Relaxed structures from a DFT study of Gd on In's site in InSb (F-43m)

They can include metastable forms and reference structures, such as a clean host or a free molecule. Learned potentials proposed many of the starting structures, and made any amorphous part.

A periodic cell (GdIn26Sb27), relaxed in r2SCAN+rVV10:
54
Lattice="9.7811 0 -9.7811 0 9.7811 -9.7811 9.7811 9.7811 0" pbc="T T T"
Sb 11.41 11.448 -17.94
Sb 14.648 14.652 -17.925
Sb 17.786 17.809 -17.774
In 13.042 9.831 -16.302
In 9.787 6.492 -16.246
Sb 11.421 8.17 -14.675
Sb 8.155 11.426 -14.663
Sb 14.667 11.443 -14.677
Sb 11.42 14.65 -14.699
Sb 14.67 17.937 -14.672
Sb 17.927 14.659 -14.649
In 16.292 9.829 -13.051
In 9.787 3.28 -13.045
In 6.523 6.533 -13.038
In 13.05 6.54 -13.042
In 9.779 9.781 -13.041
In 13.033 13.048 -13.031
Sb 11.573 17.808 -11.549
Sb 11.419 4.905 -11.417
Sb 8.153 8.153 -11.407
Sb 14.681 8.168 -11.414
Sb 4.904 11.429 -11.407
Sb 11.408 11.409 -11.409
Sb 17.902 11.486 -11.434
Sb 8.164 14.689 -11.4
Sb 14.691 14.658 -11.418
In 6.51 3.283 -9.771
In 13.042 3.272 -9.781
In 3.317 6.489 -9.768
In 9.78 6.517 -9.781
In 16.256 6.49 -9.776
In 6.521 9.783 -9.78
In 13.041 9.78 -9.779
In 9.784 13.041 -9.777
Gd 9.749 19.366 -9.812
Sb 11.407 8.15 -8.155
Sb 8.155 11.409 -8.15
Sb 14.659 11.425 -8.154
Sb 11.404 14.686 -8.155
Sb 8.145 4.903 -8.141
Sb 4.891 8.168 -8.138
In 6.48 0.04 -6.479
In 3.253 3.279 -6.522
In 9.784 3.267 -6.524
In 6.523 6.539 -6.508
In 13.041 6.531 -6.522
In 9.784 9.778 -6.518
In 6.533 13.051 -6.527
Sb 4.891 4.896 -4.889
Sb 8.15 8.166 -4.875
Sb 11.406 11.421 -4.896
In 3.303 0.039 -3.295
In 6.534 3.284 -3.251
In 9.795 6.489 -3.305

A periodic cell (GdIn26Sb27), relaxed in r2SCAN+rVV10 with forces of up to 0.11 eV/Å left:
54
Lattice="9.7811 0 -9.7811 0 9.7811 -9.7811 9.7811 9.7811 0" pbc="T T T"
In 16.269 16.277 -19.512
Sb 11.246 11.289 -18.128
Sb 14.607 14.612 -17.964
Sb 17.821 17.786 -17.699
In 12.958 9.82 -16.407
In 6.495 9.809 -16.225
Sb 14.609 11.416 -14.761
Sb 11.395 14.603 -14.766
Sb 11.439 8.166 -14.67
Sb 8.167 11.437 -14.65
Sb 17.916 14.637 -14.675
Sb 14.665 17.911 -14.683
In 16.276 9.877 -13.094
In 13.027 13.039 -13.077
In 9.847 16.266 -13.107
In 6.531 6.516 -13.049
In 13.095 6.565 -13.029
In 9.792 9.778 -13.044
In 6.563 13.099 -13.013
Sb 11.657 17.775 -11.55
Sb 17.892 11.55 -11.482
Sb 11.443 4.92 -11.43
Sb 8.159 8.144 -11.424
Sb 14.728 8.194 -11.402
Sb 4.927 11.437 -11.412
Sb 11.425 11.411 -11.418
Sb 14.693 14.626 -11.447
Sb 8.199 14.723 -11.383
In 6.512 3.296 -9.767
In 3.366 6.444 -9.757
In 9.796 6.524 -9.793
In 6.535 9.775 -9.794
In 13.061 9.793 -9.777
In 9.804 13.039 -9.78
Sb 8.156 4.917 -8.151
Sb 11.418 8.159 -8.162
Sb 8.162 11.409 -8.162
Sb 4.908 8.163 -8.148
Sb 14.696 11.413 -8.143
Sb 11.44 14.66 -8.146
In 9.779 3.187 -6.614
In 6.513 13.041 -6.557
In 3.298 3.268 -6.509
In 13.037 6.508 -6.543
In 6.551 6.558 -6.499
In 9.801 9.794 -6.524
In 0.054 6.449 -6.435
Sb 4.919 4.913 -4.883
Sb 8.178 8.186 -4.863
Sb 11.433 11.422 -4.895
In 3.338 0.041 -3.302
In 0.037 3.312 -3.294
Gd 9.551 9.405 -0.25
In 3.196 3.197 -0.016

A periodic cell (GdIn63Sb64), relaxed in r2SCAN+rVV10:
128
Lattice="-13.0415 0 13.0415 0 13.0415 13.0415 -13.0415 13.0415 0" pbc="T T T"
In -3.282 3.284 0.003
In -6.503 6.506 0.014
In -3.311 0.013 3.312
In -6.526 3.266 3.264
In -9.783 6.527 3.261
In -3.262 6.526 3.268
In -13.049 9.734 3.32
In -6.52 9.787 3.266
Sb -4.891 4.893 4.894
Sb -8.149 8.154 4.892
Sb -11.407 11.418 4.887
Sb -14.672 14.676 4.897
In -6.52 0.014 6.523
In -9.782 3.266 6.521
In -3.259 3.268 6.526
In -13.03 6.505 6.54
In -6.519 6.525 6.523
In -0.009 6.499 6.499
In -16.303 9.78 6.527
In -9.778 9.787 6.519
In -3.256 9.787 6.531
In -13.043 13.036 6.522
In -6.526 13.036 6.516
In -9.785 16.301 6.52
Sb -11.406 8.158 8.15
Sb -8.149 4.894 8.151
Sb -4.888 8.153 8.155
Sb -14.671 11.409 8.156
Sb -8.149 11.412 8.154
Sb -17.929 14.677 8.153
Sb -11.412 14.67 8.152
Sb -14.671 17.937 8.157
In -9.73 0.012 9.734
In -13.042 3.283 9.764
In -6.514 3.269 9.781
In -16.301 6.52 9.784
In -9.776 6.528 9.778
In -19.557 9.78 9.781
In -13.041 9.777 9.784
In -6.514 9.788 9.783
In -16.302 13.042 9.782
In -9.781 13.04 9.782
In -13.042 16.3 9.781
In -6.522 16.302 9.785
In -16.295 19.571 9.787
In -9.779 19.557 9.783
Sb -11.406 4.896 11.406
Sb -14.669 8.148 11.414
Sb -8.147 8.157 11.408
Sb -17.928 11.408 11.413
Sb -11.411 11.41 11.412
Sb -4.881 11.418 11.412
Sb -21.184 14.676 11.411
Sb -14.669 14.67 11.414
Sb -8.151 14.67 11.414
Sb -17.925 17.937 11.411
Sb -11.409 17.929 11.413
Sb -14.664 21.2 11.417
In -9.771 3.272 13.04
In -13.043 6.512 13.041
In -6.542 6.5 13.031
In -22.763 9.731 13.04
In -16.3 9.776 13.044
In -9.784 9.776 13.041
In -19.56 13.037 13.041
In -13.04 13.039 13.043
In -6.522 13.035 13.043
In -16.301 16.3 13.041
In -9.779 16.3 13.046
In -13.039 19.559 13.045
Gd -13.059 25.938 13.025
In -16.353 22.775 13.054
Sb -14.676 4.895 14.678
Sb -11.414 8.146 14.67
Sb -17.932 8.155 14.68
Sb -21.194 11.417 14.677
Sb -14.671 11.41 14.673
Sb -8.156 11.408 14.672
Sb -24.432 14.714 14.688
Sb -17.93 14.669 14.673
Sb -11.411 14.671 14.673
Sb -4.898 14.676 14.675
Sb -21.196 17.929 14.674
Sb -14.67 17.929 14.675
Sb -8.155 17.936 14.676
Sb -17.974 21.148 14.674
Sb -11.413 21.2 14.674
Sb -14.804 24.333 14.811
In -13.04 3.269 16.309
In -9.784 6.517 16.299
In -13.041 9.777 16.301
In -6.525 9.78 16.303
In -16.3 13.039 16.304
In -9.781 13.041 16.305
In -22.815 13.071 16.308
In -19.562 16.301 16.299
In -13.038 16.299 16.306
In -16.301 19.558 16.303
Sb -14.674 8.157 17.937
Sb -17.927 11.411 17.938
Sb -11.41 11.408 17.932
Sb -21.184 14.677 17.94
Sb -14.669 14.669 17.936
Sb -8.154 14.676 17.935
Sb -24.451 17.927 17.927
Sb -17.932 17.929 17.932
Sb -11.408 17.935 17.931
Sb -21.194 21.188 17.929
Sb -14.675 21.151 17.976
Sb -17.961 24.449 17.962
In -9.778 9.779 19.558
In -13.04 13.034 19.565
In -16.298 16.303 19.562
In -19.562 19.561 19.562
Sb -24.448 21.148 21.15
Sb -14.669 11.416 21.206
Sb -17.95 14.678 21.174
Sb -11.412 14.674 21.19
Sb -21.193 17.929 21.192
Sb -14.676 17.938 21.191
Sb -17.931 21.189 21.195
Sb -21.163 24.449 21.165
In -16.318 13.075 22.806
In -26.064 22.774 22.772
Sb -24.312 24.332 24.326
Sb -14.712 14.74 24.417
Sb -17.938 17.939 24.45
Sb -21.15 21.151 24.451

A periodic cell (GdIn63Sb64), relaxed in r2SCAN+rVV10:
128
Lattice="-13.0415 0 13.0415 0 13.0415 13.0415 -13.0415 13.0415 0" pbc="T T T"
In -6.514 6.51 0.013
In -6.523 3.262 3.266
In -9.784 6.537 3.259
In -3.264 6.526 3.265
In -13.044 16.322 3.288
Sb -4.893 4.894 4.895
Sb -8.149 8.161 4.891
Sb -11.418 11.411 4.882
Sb -14.68 14.669 4.892
In -6.521 0.007 6.522
In -9.779 3.266 6.524
In -3.26 3.264 6.523
In -13.031 6.511 6.528
In -6.519 6.532 6.524
In -0.01 6.505 6.512
In -16.302 9.778 6.526
In -9.784 9.794 6.516
In -3.253 9.789 6.532
In -13.05 13.036 6.518
In -6.523 13.024 6.52
In -9.783 16.287 6.528
Sb -11.408 8.156 8.146
Sb -8.147 4.897 8.152
Sb -4.886 8.156 8.156
Sb -14.674 11.409 8.155
Sb -8.152 11.407 8.16
Sb -17.931 14.674 8.15
Sb -11.42 14.663 8.152
Sb -14.674 17.93 8.159
In -6.517 3.263 9.781
In -16.301 6.524 9.786
In -9.779 6.53 9.78
In -19.557 9.778 9.784
In -13.04 9.78 9.782
In -6.51 9.791 9.79
In -16.304 13.046 9.783
In -9.782 13.046 9.785
In -3.291 13.045 9.752
In -13.04 16.301 9.788
In -6.531 16.289 9.781
In -16.295 19.573 9.79
In -9.783 19.55 9.782
Sb -11.408 4.888 11.404
Sb -14.668 8.149 11.415
Sb -8.147 8.155 11.41
Sb -17.928 11.408 11.412
Sb -11.412 11.412 11.412
Sb -4.879 11.41 11.421
Sb -21.188 14.669 11.404
Sb -14.668 14.668 11.415
Sb -8.149 14.665 11.421
Sb -17.924 17.929 11.409
Sb -11.411 17.928 11.42
Sb -14.665 21.198 11.416
In -13.044 6.509 13.041
In -6.53 6.507 13.031
In -16.3 9.78 13.047
In -9.783 9.78 13.041
In -19.564 13.037 13.038
In -13.039 13.04 13.048
In -6.517 13.035 13.05
In -22.793 16.323 13.04
In -16.298 16.3 13.046
In -9.778 16.3 13.049
In -3.296 16.323 13.038
In -13.039 19.568 13.046
Gd -13.046 26.055 13.037
In -16.333 22.783 13.06
Sb -14.681 4.886 14.674
Sb -11.415 8.146 14.667
Sb -17.935 8.155 14.676
Sb -21.199 11.411 14.666
Sb -14.667 11.408 14.676
Sb -8.155 11.408 14.672
Sb -24.379 14.744 14.744
Sb -17.927 14.661 14.667
Sb -11.407 14.667 14.677
Sb -4.894 14.67 14.68
Sb -21.175 17.934 14.68
Sb -14.664 17.928 14.672
Sb -8.155 17.932 14.682
Sb -17.956 21.161 14.678
Sb -11.412 21.202 14.67
Sb -14.767 24.362 14.77
In -9.785 6.519 16.297
In -19.566 9.793 16.3
In -13.039 9.777 16.305
In -6.527 9.775 16.297
In -22.798 13.044 16.326
In -16.296 13.043 16.305
In -9.777 13.042 16.309
In -19.553 16.287 16.301
In -13.037 16.301 16.306
In -16.302 19.552 16.299
In -13.058 22.784 16.337
In -16.344 26.072 16.342
Sb -14.674 8.153 17.936
Sb -17.924 11.408 17.932
Sb -11.408 11.405 17.932
Sb -21.175 14.666 17.948
Sb -14.661 14.665 17.934
Sb -8.152 14.675 17.936
Sb -24.444 17.934 17.946
Sb -17.933 17.921 17.928
Sb -11.403 17.934 17.929
Sb -21.193 21.181 17.928
Sb -14.682 21.163 17.955
Sb -17.957 24.434 17.953
In -13.033 13.036 19.568
In -16.303 16.291 19.553
In -19.564 19.551 19.56
In -22.822 22.814 19.558
Sb -14.664 11.41 21.203
Sb -17.952 14.67 21.171
Sb -11.404 14.671 21.192
Sb -21.195 17.921 21.19
Sb -14.682 17.94 21.175
Sb -24.444 21.159 21.167
Sb -17.934 21.183 21.191
Sb -21.172 24.436 21.171
In -13.047 16.324 22.792
In -26.064 22.783 22.79
In -22.784 26.072 22.784
Sb -14.754 14.747 24.373
Sb -17.952 17.939 24.444
Sb -21.168 21.161 24.443
Sb -24.355 24.36 24.359
In -22.786 22.783 26.068

A periodic cell (GdIn26Sb27), relaxed in r2SCAN+rVV10 with forces of up to 0.16 eV/Å left:
54
Lattice="9.7811 0 -9.7811 0 9.7811 -9.7811 9.7811 9.7811 0" pbc="T T T"
In 16.248 16.265 -19.501
Sb 11.216 11.268 -18.136
Sb 14.589 14.596 -17.955
Sb 17.794 17.789 -17.695
In 12.946 9.828 -16.399
In 9.814 6.465 -16.209
Sb 11.39 14.598 -14.753
Sb 11.431 8.169 -14.661
Sb 14.598 11.419 -14.746
Sb 17.904 14.645 -14.666
Sb 14.653 17.915 -14.685
Sb 8.155 11.436 -14.646
In 9.806 3.321 -13.067
In 16.268 9.883 -13.075
In 13.021 13.04 -13.057
In 9.846 16.268 -13.094
In 13.084 6.562 -13.023
In 9.776 9.776 -13.038
In 6.554 13.102 -13.011
In 16.296 16.307 -13.043
Sb 17.872 11.575 -11.468
Sb 11.647 17.793 -11.54
Sb 11.433 4.921 -11.416
Sb 8.147 8.143 -11.414
Sb 14.717 8.19 -11.392
Sb 4.919 11.435 -11.409
Sb 11.409 11.409 -11.41
Sb 14.676 14.643 -11.435
Sb 8.187 14.726 -11.376
In 6.492 3.318 -9.751
In 9.78 6.521 -9.782
In 6.524 9.776 -9.785
In 13.043 9.787 -9.774
In 9.789 13.039 -9.773
In 3.351 6.463 -9.743
Sb 11.408 8.153 -8.153
Sb 8.152 11.409 -8.153
Sb 8.146 4.919 -8.129
Sb 4.902 8.168 -8.131
Sb 14.668 11.422 -8.145
Sb 11.415 14.677 -8.143
In 9.776 3.181 -6.607
In 3.267 3.274 -6.51
In 13.028 6.5 -6.535
In 6.539 6.56 -6.477
In 9.787 9.786 -6.518
In 6.506 13.04 -6.543
In 6.472 0.045 -6.447
Sb 4.9 4.906 -4.88
Sb 11.411 11.424 -4.89
Sb 8.169 8.189 -4.844
In 3.329 0.047 -3.306
Gd 9.497 9.387 -0.277
In 3.177 3.181 -0.012

A periodic cell (GdIn26Sb27), relaxed in HSE06:
54
Lattice="9.7811 0 -9.7811 0 9.7811 -9.7811 9.7811 9.7811 0" pbc="T T T"
Sb 11.41 11.448 -17.94
Sb 14.648 14.652 -17.925
Sb 17.786 17.809 -17.774
In 13.042 9.831 -16.302
In 9.787 6.492 -16.246
Sb 11.421 8.17 -14.675
Sb 8.155 11.426 -14.663
Sb 14.667 11.443 -14.677
Sb 11.42 14.65 -14.699
Sb 14.67 17.937 -14.672
Sb 17.927 14.659 -14.649
In 16.292 9.829 -13.051
In 9.787 3.28 -13.045
In 6.523 6.533 -13.038
In 13.05 6.54 -13.042
In 9.779 9.781 -13.041
In 13.033 13.048 -13.031
Sb 11.573 17.808 -11.549
Sb 11.419 4.905 -11.417
Sb 8.153 8.153 -11.407
Sb 14.681 8.168 -11.414
Sb 4.904 11.429 -11.407
Sb 11.408 11.409 -11.409
Sb 17.902 11.486 -11.434
Sb 8.164 14.689 -11.4
Sb 14.691 14.658 -11.418
In 6.51 3.283 -9.771
In 13.042 3.272 -9.781
In 3.317 6.489 -9.768
In 9.78 6.517 -9.781
In 16.256 6.49 -9.776
In 6.521 9.783 -9.78
In 13.041 9.78 -9.779
In 9.784 13.041 -9.777
Gd 9.749 19.366 -9.812
Sb 11.407 8.15 -8.155
Sb 8.155 11.409 -8.15
Sb 14.659 11.425 -8.154
Sb 11.404 14.686 -8.155
Sb 8.145 4.903 -8.141
Sb 4.891 8.168 -8.138
In 6.48 0.04 -6.479
In 3.253 3.279 -6.522
In 9.784 3.267 -6.524
In 6.523 6.539 -6.508
In 13.041 6.531 -6.522
In 9.784 9.778 -6.518
In 6.533 13.051 -6.527
Sb 4.891 4.896 -4.889
Sb 8.15 8.166 -4.875
Sb 11.406 11.421 -4.896
In 3.303 0.039 -3.295
In 6.534 3.284 -3.251
In 9.795 6.489 -3.305

A periodic cell (GdIn26Sb27), relaxed in DD-RSH-CAM:
54
Lattice="9.7811 0 -9.7811 0 9.7811 -9.7811 9.7811 9.7811 0" pbc="T T T"
Sb 11.41 11.448 -17.94
Sb 14.648 14.652 -17.925
Sb 17.786 17.809 -17.774
In 13.042 9.831 -16.302
In 9.787 6.492 -16.246
Sb 11.421 8.17 -14.675
Sb 8.155 11.426 -14.663
Sb 14.667 11.443 -14.677
Sb 11.42 14.65 -14.699
Sb 14.67 17.937 -14.672
Sb 17.927 14.659 -14.649
In 16.292 9.829 -13.051
In 9.787 3.28 -13.045
In 6.523 6.533 -13.038
In 13.05 6.54 -13.042
In 9.779 9.781 -13.041
In 13.033 13.048 -13.031
Sb 11.573 17.808 -11.549
Sb 11.419 4.905 -11.417
Sb 8.153 8.153 -11.407
Sb 14.681 8.168 -11.414
Sb 4.904 11.429 -11.407
Sb 11.408 11.409 -11.409
Sb 17.902 11.486 -11.434
Sb 8.164 14.689 -11.4
Sb 14.691 14.658 -11.418
In 6.51 3.283 -9.771
In 13.042 3.272 -9.781
In 3.317 6.489 -9.768
In 9.78 6.517 -9.781
In 16.256 6.49 -9.776
In 6.521 9.783 -9.78
In 13.041 9.78 -9.779
In 9.784 13.041 -9.777
Gd 9.749 19.366 -9.812
Sb 11.407 8.15 -8.155
Sb 8.155 11.409 -8.15
Sb 14.659 11.425 -8.154
Sb 11.404 14.686 -8.155
Sb 8.145 4.903 -8.141
Sb 4.891 8.168 -8.138
In 6.48 0.04 -6.479
In 3.253 3.279 -6.522
In 9.784 3.267 -6.524
In 6.523 6.539 -6.508
In 13.041 6.531 -6.522
In 9.784 9.778 -6.518
In 6.533 13.051 -6.527
Sb 4.891 4.896 -4.889
Sb 8.15 8.166 -4.875
Sb 11.406 11.421 -4.896
In 3.303 0.039 -3.295
In 6.534 3.284 -3.251
In 9.795 6.489 -3.305
